Within mBEEF, orthorhombic Fe2AgSbTe4 (Aem2) is found to have a magnetic moment per atom of 0.04 Bohr magnetons per atom. Within DFT-r2SCAN, NiFe3O6 (Cmmm) (-4.5% uniaxial strain along [001]) is found to have a lattice constant a of 7.343 angstrom, a unit cell dimension b of 9.741 angstrom, a c of 2.809 angstrom, a mass per unit volume of 5.325 g/cc, a ⟨d_NN⟩ of 1.849 angstrom and a minimum distance from Fe to its nearest neighbors of 1.784 angstrom. monoclinic TiSrP2O8 (C2/c) was studied in mBEEF (remark: doubtful: it includes the strain energy of another functional's geometry), where its heat of formation equals -3.06 eV per atom. In experiments on CaSiO3 (wollastonite, P-1), the formation enthalpy is -1635.2 kJ/mol (298.15 K). Within MACE-MPA-0 (machine-learned potential), cubic calcium metasilicate perovskite is found to have a heat of formation of -2.94 eV per atom. Mn5Al3 (I4/mcm) was studied in MACE-MPA-0 (machine-learned potential), where its average volume per atom equals 13.2 Å^3/atom. CoPd4In3 (P2/m) (+0.8% biaxial strain in the (001) plane) was studied in DFT-HSE06, where its magnetic moment per atom equals 0.00 Bohr magnetons per atom. Experiment gives Cu3PSe4 (Pmn21) a band gap of 1.35 eV (optical band gap). orthorhombic copper selenophosphate (Cu3PSe4) (Pmn21) was studied in PBE0, where its computed min. direct gap equals 1.957 eV. Within DFT-r2SCAN, orthorhombic ZrCu2Cs2Te4 (C222) is found to have a median ħω of optical transitions of 4.284 eV. monoclinic Ni8Fe2Mn (C2/m) was studied in MEAM (force field), where its G_VRH equals 76.24 GPa, its VRH Young's modulus equals 200.3 GPa, its Poisson's ratio ν_H in the Hill approximation equals 0.314, its polycrystalline P-wave velocity equals 5.745 km s⁻¹, its S-wave velocity of the polycrystalline material equals 2.994 km s⁻¹ and its θ_D from elastic constants equals 444.6 K. Within DFT-r2SCAN, trigonal CoAgCs2Cl6 (P-3m1) is found to have a computed min. direct gap of 1.158 eV. Within PET-OMat-S (machine-learned potential), monoclinic Zn8HgBeSe6Te4 (C2) (remark: without LO-TO splitting) is found to have an ω_max(Γ) of 436 cm⁻¹. Within RS-DDH, MgCd3Hf4N8 (C2) is found to have a computed bandgap energy of 2.81 eV. Experimentally, unstrained Fe3C (cementite, Pnma) has a saturation moment per atom of 1.2 μB (291 K, average per Fe atom at 18 C). Within SCAN, ε-iron carbide (-1.5% biaxial strain in the (0001) plane) is found to have a magnetic moment per atom of 1.65 Bohr magnetons per atom. monoclinic Cu5Pt (P2/m) was studied in DFT-r2SCAN, where its heat of formation equals -0.08 eV per atom. Within DFT-PBEsol, hexagonal CoPt2TiGe2 (P-6m2) (at 9 GPa) is found to have a computed bandgap energy of 0.00 eV. Co3Ru2Si5 (C2/m) was studied in DFT-r2SCAN, where its mass per unit volume equals 7.490 g/cc, its ⟨d_NN⟩ equals 2.296 angstrom, its lattice constant a equals 11.70 angstrom, its unit cell dimension b equals 4.187 angstrom, its c equals 4.869 angstrom and its β angle of the conventional unit cell equals 105.1 deg.